{"compound": "In2BSb3", "space_group": "#164", "method": "PET-OMat-S (machine-learned potential)", "bulk modulus B0 [GPa]": 40}
{"compound": "simple cubic Bi", "method": "PET-OMat-S (machine-learned potential)", "bulk modulus B0 [GPa]": 44, "observed": "Bi (R-3m): bulk modulus = 31.5 GPa (298 K, isothermal)"}
{"compound": "wurtzite BP", "method": "GFN1-xTB (tight binding)", "bulk modulus B0 [GPa]": 163, "observed": "BP (zinc blende, F-43m): bulk modulus = 174 GPa (powder, 300 K, XRD in diamond anvil cell)"}
{"compound": "FeRu", "space_group": "R-3m", "method": "PET-OMat-S (machine-learned potential)", "remark": "not the ground state", "bulk modulus B0 [GPa]": 128}
{"compound": "ZnCd5S5Se", "space_group": "#156", "method": "DFT-PBE", "bulk modulus B0 [GPa]": 53}
{"compound": "MnLi6Cl8", "space_group": "#225", "method": "DFT-r2SCAN", "bulk modulus B0 [GPa]": 31}
{"compound": "TiRuSrBaO6", "space_group": "#129", "method": "MACE-MPA-0 (machine-learned potential)", "bulk modulus B0 [GPa]": 164}
{"compound": "AlGa3InN5", "space_group": "#1", "system": "P1 chemical order, 80% hetero-pairs", "method": "PET-OMAD-S (machine-learned potential)", "bulk modulus B0 [GPa]": 171}
{"compound": "Mo2W2Se7Te", "space_group": "#156", "method": "GFN1-xTB (tight binding)", "bulk modulus B0 [GPa]": 54}
{"compound": "Zn2Hg3MgS6", "space_group": "#156", "method": "PET-MAD-S 1.6 (machine-learned potential)", "bulk modulus B0 [GPa]": 61}
{"compound": "MnCl2", "space_group": "#137", "method": "SevenNet-0+D3(BJ) (machine-learned potential)", "remark": "not the ground state; doubtful: it relaxed to a cell whose proportions differ from the given one's by over 8%", "bulk modulus B0 [GPa]": 20, "observed": "MnCl2 (R-3m): bulk modulus = 17.8 GPa"}
{"compound": "VTa5N6", "space_group": "#8", "method": "PET-OMAD-S (machine-learned potential)", "bulk modulus B0 [GPa]": 295}
{"compound": "MoTa2ZrSi8", "space_group": "#21", "method": "PET-OMAD-S (machine-learned potential)", "bulk modulus B0 [GPa]": 166}
{"compound": "PbSi2C3", "space_group": "#119", "method": "PET-OMat-S (machine-learned potential)", "bulk modulus B0 [GPa]": 163}
{"compound": "InB3Al2N6", "space_group": "#156", "method": "PET-OMAD-S (machine-learned potential)", "bulk modulus B0 [GPa]": 224}
{"compound": "GaScCu2O4", "space_group": "#164", "method": "DFT-r2SCAN", "bulk modulus B0 [GPa]": 160}